{"compound": "MnRe2O8", "space_group": "P-3m1", "system": "+1.5% biaxial strain in the (0001) plane", "method": "OFR2", "remark": "not the ground state", "highest spin moment of any atom [μ_B]": 4.414}
{"compound": "Cs2KMoCl6", "space_group": "Fm-3m", "method": "DFT-LDA", "remark": "doubtful: the result may have an error that comes from the set-up or the analysis", "highest spin moment of any atom [μ_B]": 1.931}
{"compound": "CuAs2O6", "space_group": "P-1", "system": "under uniaxial strain of -1.6% in the [010] direction", "method": "vdW-DF", "highest spin moment of any atom [μ_B]": 0.559}
{"compound": "alpha-nickel molybdate", "space_group": "C2/m", "system": "(100) plane strained biaxially by +2.4%, remaining dimensions unchanged", "measured": "unstrained NiMoO4 (C2/m): ordered moment 1.45 μB (for Ni, 1.5 K, neutron powder diffraction)", "method": "B3PW91", "highest spin moment of any atom [μ_B]": 1.717}
{"compound": "NiMoF6", "space_group": "R-3", "system": "under uniaxial strain of +2.4% in the [0001] direction", "method": "PBEsol+SOC", "highest spin moment of any atom [μ_B]": 1.517, "maximum on-site orbital magnetic moment (absolute value) [μ_B]": 0.147}
{"compound": "CmO2", "space_group": "Fm-3m", "system": "-0.5% biaxial strain in the (111) plane", "method": "r2SCAN meta-GGA", "highest spin moment of any atom [μ_B]": 5.955, "ΔE vs. the undeformed cell [meV/atom]": 0.453, "average of the two in-plane principal stresses (tension taken as positive) [GPa]": -0.965}
{"compound": "GdZnAsO", "space_group": "P4/nmm", "method": "DFT (PBEsol)", "highest spin moment of any atom [μ_B]": 6.762}
{"compound": "CoRu", "space_group": "P-3m1", "method": "DFT (PBEsol)", "remark": "doubtful", "highest spin moment of any atom [μ_B]": 1.470}
{"compound": "Mg6FeS6O2", "space_group": "I4/mmm", "method": "DFT (PBEsol)", "highest spin moment of any atom [μ_B]": 1.708}
{"compound": "Rb2TlTb3S6", "space_group": "C2/m", "method": "HSE06 hybrid DFT", "highest spin moment of any atom [μ_B]": 5.987}
{"compound": "La3Cr2N6", "space_group": "I4/mmm", "system": "(100)-layered antiferromagnetic order", "method": "r2SCAN meta-GGA", "remark": "doubtful: a label or description may not fit the structure that was computed", "highest spin moment of any atom [μ_B]": 1.626, "E − E(FM start) [meV per Cr atom]": -3.66}
{"compound": "CdMoF6", "space_group": "R-3", "system": "+1.6% biaxial strain in the (0001) plane, other dimensions held", "method": "WC", "highest spin moment of any atom [μ_B]": 1.544, "ΔE vs. the undeformed cell [meV/atom]": 1.034, "average of the two in-plane principal stresses (tension taken as positive) [GPa]": 0.660}